compound & symmetry & case & functional & remark & calculated band gap E$_g$ [eV] & measured \\
\hline
tetragonal PaC$_2$(001) slab & I4/mmm & 15.2 Å thin film & r2SCAN+SOC & - & 0.00 & - \\
Cs2RbGa9 & I-4m2 & - & HSE06@PBE & doubtful: the k-points may have missed a band edge, or a crossing of bands & 0.37 & - \\
monoclinic ordered Mg$_{0.8}$Zn$_{0.2}$S(100) slab & C2/m & 10.6 Å thin film & HSE06@PBE & - & 2.26 & - \\
diamond cubic Si & Fd-3m & - & HSE06@PBE & - & 1.14 & band gap 1.12 eV (diamond cubic, 300 K, absorptance spectroscopy with Tauc analysis) \\
monoclinic Al$_3$PAsSb(010) slab & Cm & 6.1 Å thin film & LDA & - & 0.17 & - \\
FeSb2 & Pnnm & (110) surface, 8.6 Å film & PBE & doubtful & 0.00 & bulk FeSb2 (marcasite, Pnnm): band gap 0.03 eV (single crystal, electrical resistivity) \\
cubic MgO & F$\bar{4}$3m & - & RPBE & - & 3.46 & MgO (Fm-3m): band gap 7.8 eV (direct) \\
rhombohedral VGe$_2$Sb(11$\bar{2}$0) slab & R3m & 3.6 Å thin film & PBEsol & - & 0.00 & - \\
tetragonal ordered Mg$_{0.25}$Cd$_{0.5}$Zn$_{0.25}$Te & I$\bar{4}$ & - & PBE0@PBE & - & 2.70 & - \\
orthorhombic In$_2$Te$_5$ & Cmc2$_1$ & 2D sheet, 1 monolayer & PBEsol+D3 & - & 1.09 & - \\
hexagonal TaN(10$\bar{1}$0) slab & P6$_3$/mmc & 12.5 Å thin film & PBE & - & 0.00 & bulk TaN (ε, hexagonal B35): band gap 0 eV (a metal, no gap) \\
K2S & Fm-3m & (111) surface, 4.2 Å film & HSE06@PBE & - & 2.81 & - \\
tetragonal ordered SrHf$_{0.5}$Zr$_{0.5}$O$_3$ & I4/m & - & HSE06 & - & 5.51 & - \\
chalcopyrite MgSiP$_2$ & - & - & LDA & - & 1.29 & band gap 2.03 eV (chalcopyrite) \\
PdNiGe2 & P21/m & - & PW91 & - & 0.00 & - \\
tetragonal ZnSnSb$_2$(110) slab & I$\bar{4}$2d & 4.4 Å thin film & r2SCAN+rVV10 & - & 0.63 & bulk ZnSnSb2 (chalcopyrite, I-42d): band gap 0.4 eV (298 K) \\
monoclinic HfSnSi$_2$O$_8$ & Cm & - & PBEsol & - & 2.57 & - \\
Mo2WSn6 & C222 & - & HSE06@PBE & - & 0.56 & - \\
trigonal Al$_2$NAs & P3m1 & - & LDA & - & 0.00 & - \\
trigonal CdZn$_2$Te$_2$Se & P3m1 & - & HSE06@PBE & - & 0.82 & - \\
rhombohedral ordered HgS$_{0.2}$Se$_{0.8}$(11$\bar{2}$0) slab & R3m & 6.5 Å thin film & PBEsol & - & 0.70 & - \\
rhombohedral ZnSiN$_2$ & R3m & - & HSE06@PBE & - & 2.35 & - \\
diamond-cubic Ge(001) slab & - & 4.3-Å-thick slab passivated with hydrogen & HSE06 & - & 2.94 & - \\
trigonal Be$_2$BiI(11$\bar{2}$0) slab & P3m1 & 4.1 Å thin film & PBE & doubtful: the cells may differ in a second way, such as a distortion that only some of them made, so their differences needn't come from the stated change & 2.14 & - \\